DFT results

ZnInGaTe2Se2 in C2 | DFT (r2SCAN) | calculated VBM–CBM gap 1.16 eV
TiAu3 in R-3m | DFT (r2SCAN) | calculated VBM–CBM gap 0.00 eV
W$_3$Fe in Fm$\bar{3}$m, cubic | OFR2 (remark: not the ground state) | calculated VBM–CBM gap 0.00 eV
SnO2 in I-4 | DFT (LDA) | calculated VBM–CBM gap 2.26 eV [observed: SnO2 (tetragonal, P42/mnm): band gap = 3.6 eV]
β-gallium(II) sulfide, [1$\bar{1}$00]–[11$\bar{2}$0] shear strain: +2.25% | PBE0-1/3 | calculated VBM–CBM gap 3.61 eV [observed: unstrained GaS (P63/mmc): band gap = 2.5 eV]
MgHg$_2$Zn$_4$O$_7$ in R3m, rhombohedral | DFT-PBEsol | calculated VBM–CBM gap 0.00 eV
K$_2$Na$_2$GeO$_4$ in C2/m, monoclinic, same cell size and shape as K$_2$Na$_2$SnO$_4$ | r2SCAN+D3(BJ) | calculated VBM–CBM gap 1.20 eV
Hg$_3$SSe$_2$ in I$\bar{4}$m2, tetragonal | hybrid DFT (HSE06) | calculated VBM–CBM gap 0.00 eV
Bi4Se4IBr3 in Cm | HSE06+D3(BJ) | calculated VBM–CBM gap 1.74 eV
stannite Ag$_2$ZnGeSe$_4$ | hybrid DFT (HSE06) | calculated VBM–CBM gap 0.83 eV
LiYS$_2$ in R$\bar{3}$m, rhombohedral | DSH | calculated VBM–CBM gap 3.22 eV
CoCuAl5 in Cm | HISS+SOC | calculated VBM–CBM gap 0.00 eV
hexagonal LiIBr2 in P63/mmc | revPBE0 | calculated VBM–CBM gap 2.55 eV
Pb3CdSe4 in C2/m | mBJ | calculated VBM–CBM gap 1.37 eV
Fr$_5$CuO$_2$Te in P4/mmm, tetragonal, ε$_{biax}$ = -1% in the (110) plane | hybrid DFT (HSE06) | calculated VBM–CBM gap 1.49 eV
CaMgIn4O8 in Pm | DFT-PBEsol | calculated VBM–CBM gap 1.61 eV
LaCuAl$_6$ in P4/mmm, tetragonal | LAK | calculated VBM–CBM gap 0.00 eV
ordered K$_{0.5}$Rb$_{0.5}$F$_2$ in Cmmm, orthorhombic | hybrid DFT (HSE06) | calculated VBM–CBM gap 0.00 eV
AlB$_2$N$_3$ in Cm, monoclinic, ε$_{biax}$ = -1% in the (001) plane | hybrid DFT (HSE06) | calculated VBM–CBM gap 4.02 eV
metacinnabar (mercury sulfide), [110]–[001] shear strain: +1.2% | WC | calculated VBM–CBM gap 0.00 eV [observed: HgS (F-43m): optical gap = 0.54 eV (film, absorption edge from transmission and reflection)]
LuScSi$_2$O$_7$ in C2, monoclinic | revPBE0 | calculated VBM–CBM gap 7.55 eV
NbAgCo$_4$ in F$\bar{4}$3m, cubic, same cell size and shape as NbAgCu$_4$ | DFT (LDA) | calculated VBM–CBM gap 0.00 eV
Ca$_2$AsPS$_6$ in R3, rhombohedral | rev-vdW-DF2 | calculated VBM–CBM gap 2.41 eV
TiAgAu in I4mm | DFT-PBEsol | calculated VBM–CBM gap 0.00 eV
ZrAgCu$_4$ in F$\bar{4}$3m, cubic | r2SCAN-L | calculated VBM–CBM gap 0.00 eV
ordered Sn$_{0.25}$Ge$_{0.75}$ in R$\bar{3}$m, rhombohedral | HSE12 | calculated VBM–CBM gap 0.00 eV
Ba$_2$Sc$_2$AsP in Imma, orthorhombic | r2SCAN+SOC | calculated VBM–CBM gap 0.00 eV
C2BrNO in P-1 | HSE06+D3 | calculated VBM–CBM gap 4.57 eV
NbAu3 in P4/mmm | HISS | calculated VBM–CBM gap 0.00 eV
TeS2 in R-3m | HSE06+D3 | calculated VBM–CBM gap 0.84 eV
Y$_6$Co$_4$NiPd in I4/mmm, tetragonal, +2.4% strain along [100], no Poisson relaxation | DFT-PBEsol | calculated VBM–CBM gap 0.00 eV
Ti$_2$TaMo$_3$ in P3m1, trigonal | hybrid DFT (HSE06) | calculated VBM–CBM gap 0.00 eV